With DFT (r2SCAN), we obtain for ScPt4Zn3 (P4/mmm) a shear modulus G of 65 GPa and a Young's modulus of elasticity of 175 GPa.
Calculations on FeAlV₂O₈ (C2/m) with r2SCAN+U yield a shear modulus G of 65 GPa and a Young's modulus of elasticity of 164 GPa.
With r2SCAN+rVV10, we obtain for Ti₁₃Se₁₀S₁₆ (P-3m1) a shear modulus G of 27 GPa and a Young's modulus of elasticity of 67 GPa.
Calculations on LaTi₃NbN₅ (Pmmn) with DFT (r2SCAN) yield a shear modulus G of 120 GPa and a Young's modulus of elasticity of 308 GPa.
With DFT (r2SCAN), we obtain for ZnGa₂SnN₄ (I-42m) a shear modulus G of 88 GPa and a Young's modulus of elasticity of 226 GPa.
With DFT (r2SCAN), we obtain for Au2Zr5N4 (R-3m) a shear modulus G of 90 GPa and a Young's modulus of elasticity of 234 GPa.
With DFT (r2SCAN), we obtain for Na₂MgAl₂SiO₄(PO₄)₂ (I4₁/acd) a shear modulus G of 92 GPa and a Young's modulus of elasticity of 229 GPa.
Calculations on cerium trialuminide (Pm-3m) with DFT (r2SCAN) yield a shear modulus G of 59 GPa and a Young's modulus of elasticity of 138 GPa.
With DFT (r2SCAN), we obtain for Zn₃CoMn₃O₇ (P6₃) a shear modulus G of 30 GPa and a Young's modulus of elasticity of 83 GPa.
With r2SCAN+rVV10, we obtain for Na₅WSbSe₈ (P-4) a shear modulus G of 8 GPa and a Young's modulus of elasticity of 21 GPa.
Calculations on In₂₃SnGeBi₂₃ (Pm) with r2SCAN+rVV10 yield a shear modulus G of 15 GPa and a Young's modulus of elasticity of 40 GPa.
Calculations on Ti₇C₆ (R-3) with DFT (r2SCAN) yield a shear modulus G of 178 GPa and a Young's modulus of elasticity of 420 GPa.
Calculations on Ba₁₂TiO₈(O₂)₆ (I4/mmm) with DFT (r2SCAN) yield a shear modulus G of 41 GPa and a Young's modulus of elasticity of 106 GPa.
Calculations on magnesium hydride (Fm-3m) with DFT (r2SCAN) yield a shear modulus G of 23 GPa and a Young's modulus of elasticity of 62 GPa.
With DFT (r2SCAN), we obtain for KCuZnTiS₄ (Ama2) a shear modulus G of 11 GPa and a Young's modulus of elasticity of 28 GPa.
Calculations on B2 IrGa with DFT (r2SCAN) yield a shear modulus G of 69 GPa and a Young's modulus of elasticity of 190 GPa.
With DFT (r2SCAN), we obtain for KAcN₂H₂ (R-3m) a shear modulus G of 29 GPa and a Young's modulus of elasticity of 72 GPa.
Calculations on K₃Nb₃O₆(BO₃)₂ (Pmc2₁) with DFT (r2SCAN) yield a shear modulus G of 49 GPa and a Young's modulus of elasticity of 130 GPa.
Calculations on NaLiMgZn₂Sn₂S₈ (P-4) with DFT (r2SCAN) yield a shear modulus G of 16 GPa and a Young's modulus of elasticity of 43 GPa.
With DFT (r2SCAN), we obtain for WRe₃C₂ (P-6m2) a shear modulus G of 271 GPa and a Young's modulus of elasticity of 666 GPa.
Calculations on Ca₃MgAl₈ (P-4m2) with DFT (r2SCAN) yield a shear modulus G of 39 GPa and a Young's modulus of elasticity of 96 GPa.
Calculations on hexagonal niobium disilicide with DFT (r2SCAN) yield a shear modulus G of 152 GPa and a Young's modulus of elasticity of 358 GPa. When it is measured, the shear modulus is 153.2 GPa (single crystal, resonant ultrasound spectroscopy) and the Young's modulus is 362.8 GPa (single crystal, resonant ultrasound spectroscopy).
Calculations on LiCaLuMgS₄ (P2/m) with DFT-PBEsol yield a shear modulus G of 40 GPa and a Young's modulus of elasticity of 98 GPa.
Calculations on K₂CuCrF₆ (Fm-3m) with r2SCAN+U yield a shear modulus G of 17 GPa and a Young's modulus of elasticity of 47 GPa.
Calculations on Ta₂WSi₂N₆ (Cmcm) with DFT (r2SCAN) yield a shear modulus G of 221 GPa and a Young's modulus of elasticity of 531 GPa.
With DFT (r2SCAN), we obtain for Ti4Ni3Pd9 (P63/mmc) a shear modulus G of 92 GPa and a Young's modulus of elasticity of 239 GPa.
With DFT (r2SCAN), we obtain for Tl₃Ga₅O₁₂ (Ia-3d) a shear modulus G of 66 GPa and a Young's modulus of elasticity of 173 GPa.
With DFT (r2SCAN), we obtain for TaCo₂Ir (I4/mmm) a shear modulus G of 125 GPa and a Young's modulus of elasticity of 319 GPa.
With DFT (r2SCAN), we obtain for aluminium phosphide (P2/m) a shear modulus G of 49 GPa and a Young's modulus of elasticity of 123 GPa.
Calculations on TlGaCl₆ (P2₁2₁2) with r2SCAN+rVV10 yield a shear modulus G of 5 GPa and a Young's modulus of elasticity of 13 GPa.
Calculations on Sc₇In₃S₁₂ (P-1) with r2SCAN+rVV10 yield a shear modulus G of 30 GPa and a Young's modulus of elasticity of 74 GPa.
With DFT-PBEsol, we obtain for RbNa₉Pt₁₄Cu₅Au (C2/m) a shear modulus G of 52 GPa and a Young's modulus of elasticity of 136 GPa.